| compound | space group | system | functional | remark | result | expt. |
|---|---|---|---|---|---|---|
| monoclinic bismuth zinc cobalt oxide BiZnCoO5 | P2_1/c | - | HSE | - | computed minimum direct band gap 2.00 eV; computed Eg^SOC 1.91 eV | - |
| triclinic iron gallium oxide Fe9Ga7O24 | P1 | - | r2SCAN+U | - | ΔEf -1.89 eV/atom | - |
| orthorhombic francium manganese gallium fluoride FrMnGaF6 | Imma | - | HSE | - | computed band gap Eg 4.46 eV | - |
| rhombohedral protactinium neptunium oxide Pa4NpO10 | R-3m | 237Np Mössbauer parameters | r²SCAN | - | δ(Np) relative to NpAl2 25 mm/s | - |
| tetragonal intermetallic FeCoGa2 | I4/mmm | - | r²SCAN | - | nearest-neighbour Co–Ga distance 2.52 angstrom; nearest-neighbour Fe–Ga distance 2.52 angstrom | - |
| cubic strontium silver arsenide Sr2AgAs | Fm-3m | - | r2SCAN+rVV10 | - | energy separation ΔE to the next valence band 1.76 eV | - |
| trigonal TmTbGeI2 | P3m1 | - | HSE | 4f levels left out | computed minimum direct band gap 0.93 eV | - |
| Gd3MgAlS7 | P63 | - | r²SCAN | - | pressure derivative of the band gap 19.0 meV/GPa; computed V(dE_g/dV) -1.18 eV; computed hydrostatic deformation potential of the lowest direct gap (dE/d ln V) -1.91 eV; d ln M/d ln V 0.01; bulk modulus −V(∂P/∂V) 62.0 GPa | - |
| triclinic ZrCsPS5 | P-1 | - | r2SCAN+rVV10 shifted to the HSE06 gap | - | direct absorption onset at α = 1 μm⁻¹ 2.99 eV; computed absorption threshold measured from the band-gap energy 0.27 eV; direct absorption onset at α = 10 μm⁻¹ 3.22 eV; coefficient of direct absorption for 589 nm light 0.00 per μm; ideal solar cell efficiency η (thickness L = 0.5 μm, direct absorption) 4.7 % | - |
| PaHBr2 | R3m | - | r2SCAN+rVV10 | - | nearest-neighbour Pa–H distance 2.22 angstrom; nearest-neighbour Pa–Br distance 3.02 angstrom | - |
| orthorhombic calcium tungsten nitride Ca3WN4 | Pmn2_1 | - | r²SCAN | - | K/G 2.85; longitudinal acoustic velocity 5.29 km/s; transverse sound velocity 2.58 km/s; vm 2.90 km/s; Debye temperature θD 340 K; minimum lattice thermal conductivity 0.90 W m-1 K-1 | - |
| monoclinic C4H10N2S | P2_1/c | - | r2SCAN+rVV10 | - | electric field gradient Vzz at S 21.6 ×10²¹ V/m²; EFG asymmetry (S) 0.61; absolute value of the nuclear quadrupole coupling constant of sulfur 36.3 MHz; highest-frequency S NQR line 19.2 MHz | - |
| orthorhombic iridium zinc germanide Ir6Zn5Ge | Cmmm | - | r²SCAN | - | 4p orbital population per Ge atom (occupied states) 2.9; germanium 4p band centre (filled states only, Fermi level at zero) -5.17 eV | - |
| tetragonal Ti5B2Bi | I4/mcm | - | r²SCAN | - | avg. Bader charge (Ti) 1.12 e; avg. Bader charge (B) -1.89 e; avg. Bader charge (Bi) -1.83 e | - |
| Mg7(HPO4)4(PO4)2 | P-1 | - | r2SCAN+SOC | - | SOC-corrected r2SCAN band gap 6.06 eV | - |
| tetragonal calcium titanium iridium silicide CaTiIr2Si | I-4m2 | 193Ir Mössbauer parameters | r²SCAN | - | iridium isomer shift referenced to metallic iridium 1.97 mm/s | - |
| monoclinic intermetallic SrCa3Zn | Cm | - | r²SCAN | - | bulk modulus B0 19 GPa | - |
| orthorhombic cesium lead oxide Cs2PbO3 | Cmcm | - | r²SCAN | - | stiffness coefficient c11 72.2 GPa; stiffness coefficient c12 28.4 GPa; stiffness coefficient c13 15.4 GPa; stiffness coefficient c22 66.2 GPa; stiffness coefficient c23 28.8 GPa; stiffness coefficient c33 97.2 GPa | - |
| monoclinic rubidium aluminum phosphide Rb3Al2P3 | P2_1/m | - | r2SCAN+rVV10 shifted to the HSE06 gap | - | computed absorption threshold measured from the band-gap energy 0.13 eV; direct absorption onset at α = 10 μm⁻¹ 2.99 eV; coefficient of direct absorption for 589 nm light 0.00 per μm; ideal solar cell efficiency η (thickness L = 0.5 μm, direct absorption) 11.8 % | - |
| RbNa2PuI6 | R3 | - | r2SCAN+U | - | magnetization 0.13 T | - |
| KTc2O2F9 | P2/c | - | r2SCAN+rVV10 | - | ΔEf -2.38 eV/atom | - |
| monoclinic lithium ruthenium iridium oxide Li4RuIrO6 | C2 | - | r²SCAN | - | electron mass parallel to the a-axis 2.5 m₀; electron m* (∥ b) 2.7 m₀ | - |
| MnGe | P63/mmc | - | r²SCAN | - | d ln M/d ln V 0.73; bulk modulus −V(∂P/∂V) 91.9 GPa | MnGe (cubic B20, P213): bulk modulus 106 GPa (powder, neutron diffraction under pressure) |
| orthorhombic Y4Se3S | Cmmm | - | r²SCAN | - | interband part of Im ε(ω) at a photon energy of 0.5 eV 35; interband part of Im ε(ω) at a photon energy of 0.75 eV 38; interband part of Im ε(ω) at a photon energy of 1 eV 33; interband part of Im ε(ω) at a photon energy of 1.25 eV 18; interband part of Im ε(ω) at a photon energy of 1.5 eV 10; interband part of Im ε(ω) at a photon energy of 2 eV 4.7 | - |